Crystal & Symmetry & System & measured & Method & Remark & Result \\
\hline
Cd$_2$AsCl & R$\bar{3}$m, #166 & - & - & PBEsol & doubtful: it includes the strain energy of another functional's geometry & energy of formation -0.31 eV/atom \\
MnFePtNi & P3m1 & - & - & PBEsol & doubtful & net moment 0.08 μB/atom \\
CoNiSn$_4$ & P4/mmm, #123 & - & - & MACE-MPA-0 (machine-learned potential) & - & shear modulus (Hill average) 33.49 GPa; Young's modulus (Hill average) 88.16 GPa; elastic constant C11 124.1 GPa; elastic constant C12 73.01 GPa; elastic constant C13 44.92 GPa; elastic constant C33 145.8 GPa \\
In$_2$S & Pn$\bar{3}$m, #224 & - & - & PBEsol & doubtful & density of states within about 0.2 eV of the Fermi level 0.988 states/eV per atom \\
Bi2Sb2Se3STe2 & R3m & - & - & PBE+D3(BJ) & - & volume 28.4 Å³/atom \\
rock salt GeSe & Fm$\bar{3}$m, #225 & - & a = 5.73 Å (high-temperature cubic B1); GeSe (orthorhombic, Pnma): density 5.6 g/cm³ (298 K) & rev-vdW-DF2 & - & lattice constant a 5.639 Å; density 5.615 g/cm³; mean distance to the nearest neighbour 2.820 Å; shortest distance from Ge to another atom 2.820 Å \\
Ag$_6$ZnTl & P4/mmm, #123 & - & - & PET-OMAD-S (machine-learned potential) & - & elastic constant C44 33.54 GPa \\
Ta$_2$WMo$_2$ & C2/m, #12 & - & - & PBE & - & density of states within about 0.2 eV of the Fermi level 0.499 states/eV per atom \\
Ti$_2$GeO$_6$ & C222, #21 & - & - & PBEsol & doubtful & mean electron mass 1.57 m_e \\
Ga$_2$AlAs$_3$ & Cm, #8 & Cm ordered phase, 44% dissimilar pairs & - & PW91 & doubtful: it includes the strain energy of another functional's geometry & energy of formation -0.41 eV/atom \\
cubic ScN & - & - & ScN (Fm-3m): highest zone-centre phonon 340.7 cm⁻¹ (film, spectroscopic ellipsometry) & LDA+SOC & without LO-TO splitting & top optical phonon 316 cm-1 \\
Co$_2$Ga$_2$SiO$_8$ & C2/m, #12 & - & - & r2SCAN & - & net moment 0.00 μB/atom \\
SnSi$_5$ & Imm2, #44 & 1 GPa & - & PBEsol & - & longest distance from Sn to its first shell of neighbours 2.580 Å; change in volume -1.181 % \\
MoTiNa2O6 & Pmm2 & - & - & PET-OMat-S (machine-learned potential) & without LO-TO splitting & top optical phonon 797 cm-1 \\
CuIn$_2$ & P$\bar{3}$m1, #164 & 2 GPa & - & PBEsol & - & computed band gap 0.00 eV \\
CsScBr2Cl & P4/mmm & +2.25% biaxial strain in the (110) plane, other dimensions held & - & PBE & - & density of states within about 0.2 eV of the Fermi level 0.591 states/eV per atom \\
Ta7Fe6 & R-3m & - & - & r2SCAN & - & density of states within about 0.4 eV of the Fermi level 0.835 states/eV per atom; spin polarisation near the Fermi level 4.01 %; largest spin moment on one atom 1.909 μB \\
TaGa3 & I4/mmm & - & - & MS2 & doubtful & mean Fermi velocity 3.795 10⁵ m/s \\
SrBaZr$_2$O$_6$ & P4/mmm, #123 & - & - & r²SCAN+rVV10 & - & volume 14.5 Å³/atom \\
SnIn & Fd-3m & - & - & vdW-DF2 & doubtful: the k-mesh, or the interpolation on it, may be too coarse & density of states within about 0.4 eV of the Fermi level 0.585 states/eV per atom; energy relative to the C2/m order 2.658 meV/atom \\
Mo$_2$Ti$_3$N$_5$ & I4/mmm, #139 & - & - & r2SCAN & - & density 6.890 g/cm³; mean distance to the nearest neighbour 2.125 Å; lattice constant a 3.015 Å; lattice constant c 21.50 Å; mean distance from the Mo site to its 6 nearest neighbours 2.153 Å \\
In$_2$GeHfO$_7$ & Cm, #8 & -1.5% isotropic strain within the (001) plane & - & PBEsol & doubtful & hole mass (harmonic mean over directions) 3.394 m_e \\
Ga$_2$PAs & Cmm2, #35 & under uniaxial strain of -2% in the [100] direction & unstrained Ga2PAs (alloy, F-43m): band gap 2.0 eV (300 K) & HSE06@PBE & - & computed band gap 1.83 eV \\
famatinite-type Cu$_3$AsSe$_4$ & - & - & - & PW91 & - & density of states within about 0.2 eV of the Fermi level 0.429 states/eV per atom \\